Task: estimate the optB88-vdW result for WC-type niobium nitride (P-6m2, #187) (+3.6% shear strain between [1-100] and [11-20]) (remark: without LO-TO splitting).
Answer: highest-frequency Γ mode without LO–TO splitting 530 cm⁻¹

Q: What does DFT-PBE give for DyTiCo11 (Imm2, #44)?
A: The formation enthalpy is -0.1 eV per atom.

Task: estimate the PET-MAD-S 1.6 (machine-learned potential) result for TaTiW2 (Pmmm, #47).
Answer: V/N 16 Å^3/atom

Q: What does DFT (LDA) give for In2SbCl (P-6m2, #187)?
A: The calculated energy gap is 0.0 eV.

Q: What does DFT (LDA) give for NbMo3Se8 (Pmm2, #25) (remark: doubtful: it includes the strain energy of another functional's geometry)?
A: The formation enthalpy is -0.7 eV per atom.

Q: What does DFT-HSE06 give for VAlO3 (R-3, #148) (-4.5% biaxial strain in the (0001) plane)?
A: The largest atomic spin magnetic moment is 1.848 μB.

Q: What does GW (G0W0@PBE) give for rock-salt YN (Fm-3m)?
A: The calculated energy gap is 0.6 eV.
Measurements on it find a band gap of 1.5 eV.

Q: What does revTPSS give for V2WMoTe8 (P3m1, #156)?
A: The electronic density of states near the Fermi level (within about 0.4 eV) is 0.309 states/eV per atom, the near-EF spin polarization is -17.57 % and the largest atomic spin magnetic moment is 0.927 μB.

Task: estimate the DFT-PBE result for KNbO2S (P4mm).
Answer: bulk modulus B 64 GPa

Task: estimate the PBE+D3(BJ) result for NaHF2 (R-3m) (-3.6% uniaxial strain along [0001]) (remark: doubtful; without LO-TO splitting).
Answer: highest-frequency Γ mode without LO–TO splitting 1695 cm⁻¹
Experiment gives unstrained NaHF2 (R-3m) a highest zone-centre phonon of 1500 cm⁻¹ (A2u, HF2 asymmetric stretch, broad band, vibrational and neutron spectroscopy).

Task: estimate the rSCAN result for GeZnO2 (Cmmm, #65) (remark: doubtful: it includes the strain energy of another functional's geometry).
Answer: formation enthalpy -1.1 eV per atom

Q: What does DFT-PBEsol give for PdCuNiSn (F-43m)?
A: The V/N is 14 Å^3/atom.

Task: estimate the PET-OMAD-S (machine-learned potential) result for BaYCu2O5 (P4/mmm, #123) (-0.75% biaxial strain in the (001) plane).
Answer: V/N 12 Å^3/atom

Task: estimate the DFT-PBEsol result for Ag2HgSn (F-43m, #216).
Answer: V/N 20 Å^3/atom

Q: What does DFT-PBE give for In2AsSb (R3m, #160) (+1% uniaxial strain along [1-100])?
A: The V/N is 33 Å^3/atom.

Q: What does DFT-PBEsol give for ScGaN2 (P4/mmm)?
A: The formation enthalpy is -1.3 eV per atom.

Task: estimate the DFT-PBEsol result for MnZrO3 (R-3, #148).
Answer: largest atomic spin magnetic moment 4.378 μB

Task: estimate the RPBE result for Cr4GaSiC2 (P-6m2, #187).
Answer: electronic density of states near the Fermi level (within about 0.2 eV) 0.863 states/eV per atom

Q: What does DFT (LDA) give for InGa3P2As2 (Amm2, #38)?
A: The formation enthalpy is -0.3 eV per atom.

Q: What does DFT-PBE give for NaLiAl2O4 (Pc, #7) (+2% biaxial strain in the (100) plane, other dimensions held)?
A: The hole effective mass (harmonic mean over directions) is 2.761 m₀, the energy difference ΔE with respect to the unstrained lattice is 2.385 meV per atom and the average in-plane stress (σxx + σyy)/2 (tensile > 0) is 1.610 GPa.

Q: What does vdW-DF-cx give for TiAl (Pm-3m) (on the lattice of TiCu)?
A: The electronic density of states near the Fermi level (within about 0.2 eV) is 0.979 states/eV per atom and the Fermi-surface average of vF is 2.989 10⁵ m/s.

Task: estimate the DFT-r2SCAN result for CaSrHf2O6 (Pmm2) (on the lattice of CaSrTi2O6).
Answer: calculated energy gap 4.8 eV

Q: What does DFT (LDA) give for AgCuCr2Se4 (Cm) (+3% biaxial strain in the (001) plane)?
A: The lattice parameter a is 13.51 Å, the b lattice parameter is 3.757 Å, the cell length c is 6.159 Å, the mass per unit volume is 6.397 g/cm^3, the mean distance to the closest neighbouring atom is 2.441 Å and the shortest center-to-vertex distance in the Se coordination polyhedron is 2.400 Å.

Task: estimate the DFT-HSE06 result for Ruddlesden–Popper Ba3Sn2O7.
Answer: calculated direct gap Eg,dir 3.496 eV

Task: estimate the MACE-MPA-0 (machine-learned potential) result for Ru3NiSi8 (Pmmm, #47) (remark: doubtful: it relaxed to a cell whose proportions differ from the given one's by over 8%).
Answer: bulk modulus B 170 GPa

Task: estimate the r²SCAN+D3(BJ) result for Si2O3H2 (R-3, #148) (+1.2% uniaxial strain along [0001]).
Answer: CBM effective mass 1.34 m₀

Q: What does DFT-r2SCAN give for Na4Mn5O12 (P-3, #147)?
A: The magnetic moment per atom is 0.7 μ_B/atom.

Q: What does DFT-PBEsol give for PdIn3 (Pm-3m, #221)?
A: The mass per unit volume is 9.124 g/cm^3, the mean distance to the closest neighbouring atom is 3.073 Å, the lattice parameter a is 4.345 Å and the mean distance between the indium site and the 12 closest atoms is 3.073 Å.

Q: What does DFT-PBEsol give for L12 YIn3?
A: The V/N is 24 Å^3/atom.
When it is measured, the volume is 24.33 Å³/atom (diffraction).

Task: estimate the DFT-PBEsol result for Sn4Ge3Si3 (R3m) (+3.6% shear strain between [11-20] and [0001]).
Answer: electronic density of states near the Fermi level (within about 0.2 eV) 0.125 states/eV per atom, energy difference ΔE with respect to the unstrained lattice 2.810 meV per atom and shear stress σs 0.947 GPa

Q: What does PBE+D3(BJ) give for Cd3HgS2Se2 (Pmm2, #25) (+1.5% biaxial strain in the (100) plane, other dimensions held) (remark: doubtful: the gap is so narrow that the bands may be inverted)?
A: The hole effective mass (harmonic mean over directions) is 0.114 m₀.

Task: estimate the revPBE result for La2ScRuO6 (Fm-3m).
Answer: calculated energy gap 0.0 eV